Computed values

With DFT (PBEsol), we obtain for Ti4NbN4 in I4/m an E_f of -1.71 eV/atom. Calculations on NiSO4 (112) in Cmcm with DFT (r2SCAN) yield a VBM depth below vacuum of 7.75 eV. With DFT (r2SCAN), we obtain for Sc7B10S2 in P-6m2 (spin-orbit: if heavy) an electrical resistivity due to phonon scattering at room temperature in the direction of highest conductivity (r²SCAN plus any spin-orbit coupling correction) of 13.05 μΩ-cm, a r2SCAN electrical resistivity anisotropy ratio (max/min, including any SOC correction) of 3.35, an electrical resistivity due to phonon scattering at 77 K in the Ziman approximation, using r2SCAN with any correction for spin-orbit interaction of 0.53 μΩ-cm, a temperature coefficient of the phonon-limited resistivity at room temperature of 0.527 % per K, a r2SCAN Drude scattering time τ of electrons at room temperature, including any SOC correction of 17.0 fs and a Drude plasma frequency from r2SCAN, SOC-corrected where applicable of 4.12 eV. With DFT (r2SCAN), we obtain for HfSnO3 in R3m a theoretical lowest direct bandgap of 3.19 eV. With r2SCAN+rVV10, we obtain for InAlTe2 (110) in I4/mcm an E_surf of 0.27 J m⁻². Calculations on Cd3PI2 in P-3m1 with r2SCAN+rVV10 yield an atomic volume of 33.4 Å^3/atom. With DFT (r2SCAN), we obtain for Mg3NbN3F in Pmmm a net magnetic moment μ of 0.00 Bohr magnetons per atom. With hybrid DFT (HSE06), we obtain for CeHf7O16 in P2 (temperature: 300) a BTE-predicted c-direction phonon thermal conductivity κph at room temperature in HSE06 of 8.37 W m⁻¹ K⁻¹. Calculations on CrB2 in R-3m with DFT (r2SCAN) yield an atomic volume of 7.8 Å^3/atom. Measurements on CrB2 (P6/mmm) find a volume of 7.82 Å³/atom (diffraction). With an independent-particle absorption spectrum (r2SCAN, shifted to HSE06's gap), we obtain for CdScInO4 in Pnma a zero-frequency birefringence at the independent-particle level of 0.085, a difference in optical absorption threshold between polarizations of 0.45 eV, a static refractive index in the independent-particle approximation of 2.09, an ion-clamped dielectric constant within the independent-particle approximation (IPA) of 4.35, an abs. coeff. (589 nm) of 0.00 per μm and a birefringence at 589 nm (if below the direct band gap) of 0.085. Calculations on RbAu in Fm-3m (carriers: holes) with a thermal average over PBEsol's bands (fitted to HSE06's, with spin-orbit coupling) yield a m*h,cond (HSE06 bands) of 0.748 m_e. With r2SCAN+rVV10, we obtain for Cd2SbAs3 in C2 a modulus of elasticity in shear of 21 GPa and a Young's modulus E of 53 GPa.